Simulation summary

Within r2SCAN, at 300 K with vibrations, Na3Li3Fe2F12 in Ia-3d is found to have an equilibrium volume at 300 K (r2SCAN + phonons) of 12.03 Å^3/atom. In the lab, it shows a volume of 11.90 Å³/atom (diffraction).

MnCu in P4/nmm was studied in r2SCAN, at 300 K with vibrations, where its equilibrium volume at 300 K (r2SCAN + phonons) equals 13.12 Å^3/atom.

Li₄RuGa₂ in R3̄m, rhombohedral was studied in r2SCAN, at 300 K with vibrations, where its equilibrium volume at 300 K (r2SCAN + phonons) equals 15.04 Å^3/atom.

ordered Hf₀.₇₅Zr₀.₂₅O₂ in I4̄2m, tetragonal was studied in r2SCAN, at 300 K with vibrations, where its equilibrium volume at 300 K (r2SCAN + phonons) equals 11.30 Å^3/atom.

Si₇C in P4̄3m, cubic was studied in r2SCAN, at 300 K with vibrations, where its equilibrium volume at 300 K (r2SCAN + phonons) equals 17.41 Å^3/atom.

Within r2SCAN+rVV10, at 300 K with vibrations, FeSeS in Pmn2₁, orthorhombic is found to have an equilibrium volume at 300 K (r2SCAN + phonons) of 14.95 Å^3/atom.

Cu₄Mn₁₃Al₁₁Te₃₂ in P4̄, tetragonal was studied in r2SCAN+rVV10, at 300 K with vibrations, where its equilibrium volume at 300 K (r2SCAN + phonons) equals 30.18 Å^3/atom.

Cu₂Ag₆Zn₃Si₂ in P4̄3m, cubic was studied in r2SCAN, at 300 K with vibrations, where its equilibrium volume at 300 K (r2SCAN + phonons) equals 15.48 Å^3/atom.

Cs₂NaIrF₆ in Fm3̄m, cubic was studied in r2SCAN, at 300 K with vibrations, where its equilibrium volume at 300 K (r2SCAN + phonons) equals 17.23 Å^3/atom.

Within r2SCAN, at 300 K with vibrations, TaNiGa in F4̄3m, cubic is found to have an equilibrium volume at 300 K (r2SCAN + phonons) of 15.54 Å^3/atom.

Within r2SCAN, at 300 K with vibrations, NiCuAl2 in P4/mmm is found to have an equilibrium volume at 300 K (r2SCAN + phonons) of 12.45 Å^3/atom.

Within r2SCAN, at 300 K with vibrations, Lu2ZrO5 in Cmc21 is found to have an equilibrium volume at 300 K (r2SCAN + phonons) of 15.04 Å^3/atom.

InAl₂BiSb₂ in I4̄m2, tetragonal was studied in r2SCAN+rVV10, at 300 K with vibrations, where its equilibrium volume at 300 K (r2SCAN + phonons) equals 31.95 Å^3/atom.

Within r2SCAN, at 300 K with vibrations, MgNiZn in Cmcm, orthorhombic is found to have an equilibrium volume at 300 K (r2SCAN + phonons) of 14.02 Å^3/atom.

hexagonal diamond Si in P63/mmc was studied in r2SCAN, at 300 K with vibrations, where its equilibrium volume at 300 K (r2SCAN + phonons) equals 20.28 Å^3/atom. As measured, Si (Fd-3m) has a volume of 20.02 Å³/atom (diffraction).

ZnSc₂S₄ thiospinel was studied in r2SCAN, at 300 K with vibrations, where its equilibrium volume at 300 K (r2SCAN + phonons) equals 20.82 Å^3/atom.

Within r2SCAN, at 300 K with vibrations, YThB₅ in P2₁/c, monoclinic is found to have an equilibrium volume at 300 K (r2SCAN + phonons) of 13.10 Å^3/atom.

Within r2SCAN, at 300 K with vibrations, Na₅Nd₄Ge₄O₁₆F in I4̄, tetragonal is found to have an equilibrium volume at 300 K (r2SCAN + phonons) of 13.98 Å^3/atom.

Within r2SCAN, at 300 K with vibrations, ZrSn₂O₆ in Pbcn, orthorhombic is found to have an equilibrium volume at 300 K (r2SCAN + phonons) of 12.18 Å^3/atom.

Within r2SCAN, at 300 K with vibrations, BaMg₂Si₂O₇ in C2/c, monoclinic is found to have an equilibrium volume at 300 K (r2SCAN + phonons) of 13.37 Å^3/atom. In the lab, it shows a volume of 13.19 Å³/atom (diffraction).

Within r2SCAN, at 300 K with vibrations, MgPdF₆ in R3̄, rhombohedral is found to have an equilibrium volume at 300 K (r2SCAN + phonons) of 12.29 Å^3/atom. Experiment gives it a volume of 12.06 Å³/atom (diffraction).

L12 Ni3Ge in Pm-3m was studied in r2SCAN, at 300 K with vibrations, where its equilibrium volume at 300 K (r2SCAN + phonons) equals 11.16 Å^3/atom.

RhB (rhodium monoboride) in P6₃/mmc, hexagonal was studied in r2SCAN, at 300 K with vibrations, where its equilibrium volume at 300 K (r2SCAN + phonons) equals 10.21 Å^3/atom.

Ca₄Ta₂O₉ in P3̄c1, trigonal was studied in r2SCAN, at 300 K with vibrations, where its equilibrium volume at 300 K (r2SCAN + phonons) equals 13.60 Å^3/atom.

ZnIn2GeN4 in I-4 was studied in r2SCAN+rVV10, at 300 K with vibrations, where its equilibrium volume at 300 K (r2SCAN + phonons) equals 13.32 Å^3/atom.

Within r2SCAN, at 300 K with vibrations, Li₄IrGa₂ in R3̄m, rhombohedral is found to have an equilibrium volume at 300 K (r2SCAN + phonons) of 15.03 Å^3/atom.

Within r2SCAN, at 300 K with vibrations, Ca2Pt3O8 in R-3m is found to have an equilibrium volume at 300 K (r2SCAN + phonons) of 13.32 Å^3/atom. When it is measured, the volume is 13.13 Å³/atom (diffraction).

Co₄Zn₉ in I4̄3m, cubic was studied in r2SCAN, at 300 K with vibrations, where its equilibrium volume at 300 K (r2SCAN + phonons) equals 13.22 Å^3/atom.

hexagonal Sb₂Te was studied in r2SCAN+rVV10, at 300 K with vibrations, where its equilibrium volume at 300 K (r2SCAN + phonons) equals 32.23 Å^3/atom.

CuAl2-type Ta₂Ni was studied in r2SCAN, at 300 K with vibrations, where its equilibrium volume at 300 K (r2SCAN + phonons) equals 15.55 Å^3/atom. As measured, Ta2Ni (I4/mcm) has a volume of 15.55 Å³/atom (diffraction).

La₃Au₃As₄ in I4̄3d, cubic was studied in r2SCAN, at 300 K with vibrations, where its equilibrium volume at 300 K (r2SCAN + phonons) equals 24.11 Å^3/atom.

BeMoO₄ (beryllium molybdate) in P3₁21, trigonal was studied in r2SCAN, at 300 K with vibrations, where its equilibrium volume at 300 K (r2SCAN + phonons) equals 14.61 Å^3/atom.